Simulation summary

Compound	Space group	System	Method	Mean atomic volume [A^3/atom]	expt.
LiNa₇	Fm3̄m	-	r2SCAN	35.4	-
K2Sn2S5	C2/c	-	r2SCAN	26.9	-
NbGaBa₂O₆	P3̄m1	-	r2SCAN	13.6	-
Ti₁₁Sc₉Si₁₂	P6̄2m	-	r2SCAN	17.1	-
Na₄SiO₄	P4̄2₁c	-	r2SCAN	12.2	Na4SiO4 (P-1): volume = 12.71 Å³/atom (diffraction)
ZnCa₂O₃	Cmc2₁	-	r2SCAN	14.7	-
ZrCaS₃	R3̄	-	r2SCAN	24.0	-
B₃As₂P	Imm2	-	r2SCAN	13.0	-
Au₉MgK₂	Pmm2	-	r2SCAN	21.5	-
W₈Ta₃N₁₆	P3̄m1	spin polarization neglected	r2SCAN	11.4	-
Ni₆TiZr₅BAs₅	P2₁/m	-	r2SCAN	14.6	-
rhombohedral BiFeO3	R3c	-	r²SCAN+U	12.5	volume = 12.46 Å³/atom (298 K, diffraction)
Ti₄BaN₄	Cmmm	-	r2SCAN	15.6	-
CuTi4Te8	P3m1	-	r2SCAN	27.1	-
AgBa₂Li₂AsTe₂	P6₃mc	-	r²SCAN+rVV10	29.2	-
WCo₃N₄	I4̄2m	-	r2SCAN	11.2	-
Ti3Hg4B4	P-3m1	-	r²SCAN+rVV10	13.9	-
ReIr7	Fm-3m	-	r2SCAN	14.2	-
GdLuO3	R-3	-	r2SCAN	14.5	-
InCo₂Ho	Pmma	-	r2SCAN	17.8	-
AcPtGa3	I4mm	-	r2SCAN	21.0	-
Mg4TiO5	C2/m	-	r²SCAN+U	9.7	-
Cd₄MgSe₅	I4̄	-	r²SCAN+rVV10	27.9	-
Pd₁₅Mn₈Ge₈H	F4̄3m	-	r2SCAN	14.6	-